First-principles data

DFT (PBEsol) predicts that the (111) surface of NiSi2 (space group Fm-3m) (9.4 Å film) has a density of states within about 0.2 eV of the Fermi level of 0.322 states/eV per atom.
DFT (PBE) predicts that F substituting for O (site 2 of 3) in Li5TaO5 (space group C2/m) (20% F) (remark: doubtful: the moment doesn't fit the electron count, so bands are partly filled on this k-mesh) has a net spin moment of the cell of 0.773 μB and a largest spin moment on one atom of 0.098 μB.
PBE+D3 gives a (010)-oriented orthorhombic MgZn3O4 surface (space group Amm2) (7.9 Å film) (remark: doubtful: it includes the strain energy of another functional's geometry) a surface energy of 2.81 J/m².
DFT (PBE) predicts that a (100)-oriented orthorhombic Ga2PAs surface (space group Pmn21) (5.9 Å film) has a surface energy of 0.59 J/m².
DFT (PBEsol) gives the (010) surface of Ta2WMoSi8 (space group Cmm2) (4.0 Å film) a work function of 4.46 eV.
DFT-LDA predicts that a neutral Zr vacancy in Zr2AlC MAX phase (32-atom cell) has a mean outward shift of the defect site's first shell of neighbours of 0.134 Å and a largest shift of a host atom of 0.164 Å.
DFT (PBEsol) gives Mo incorporated on the vanadium sublattice in monoclinic cobalt metavanadate (space group C2/m) (1 in 6) (remark: doubtful) a change in volume per atom of 2.104 %.
DFT-LDA gives the (11-20) surface of Na2ClBr (space group R-3m) (11.9 Å film) an ionization potential of 6.23 eV.
PET-OMat-S (machine-learned potential) predicts that a (100)-oriented tetragonal Cs2SnBrCl5 surface (space group I4mm) (14.8 Å film) has a surface energy of 0.07 J/m².
DFT (PBEsol) gives a (001)-oriented surface of vaesite (nickel disulfide) (8.3 Å film) a surface energy of 0.35 J/m².
PET-MAD-S 1.6 (machine-learned potential) predicts that a (010)-oriented orthorhombic W2MoGeSi5 surface (space group Fmm2) (20.4 Å film) has a surface energy of 2.31 J/m².
DFT-LDA gives trigonal GaAlB4N6 (space group P3m1) a mean electronic relative permittivity of 5.079 and a long-wavelength refractive index (mean over directions) of 2.254.
HSE06@PBE predicts that a (010)-oriented m-lithium zirconate surface (4.5 Å film) has a calculated band gap of 3.64 eV. In experiments on bulk Li2ZrO3 (C2/c), the smallest direct gap is 5.5 eV (powder, UV-vis diffuse reflectance).
DFT (PBEsol) predicts that the (110) surface of Li3In (space group Fm-3m) (7.0 Å film) (remark: doubtful) has a density of states within about 0.2 eV of the Fermi level of 0.420 states/eV per atom.
DFT (PBEsol) gives a (11-20)-oriented rhombohedral GaBP2 surface (space group R3m) (3.5 Å film) a surface energy of 0.61 J/m².
MACE-MPA-0+D3(BJ) (machine-learned potential) gives a neutral K vacancy in K2CaC2O6 (space group C2/m) (33-atom cell, from the pure elements) a formation energy of 3.55 eV.